Calculated properties

Crystal; Space group; System; Theory; Result; measured
Ca2MnBiO6; C2/m, no. 12; -2.4% uniaxial strain along [010]; v2-sregTM; "electronic density of states near the Fermi level (within about 0.2 eV) 0.215 states/eV per atom; spin polarization ratio near the Fermi energy 15.10 %; largest local spin magnetic moment μ_spin 2.717 μ_B"; -
TaFe2; Fd-3m; -; r2SCAN; "electronic density of states near the Fermi level (within about 0.2 eV) 0.969 states/eV per atom; spin polarization ratio near the Fermi energy 35.99 %; isotropic shear modulus μ (Hill approximation) 101.9 GPa; aggregate Young's modulus Y (VRH) 261.2 GPa; stiffness matrix element C11 304.8 GPa; stiffness matrix element C12 146.8 GPa"; TaFe2 (P63/mmc): Young's modulus 282 GPa (nanoindentation)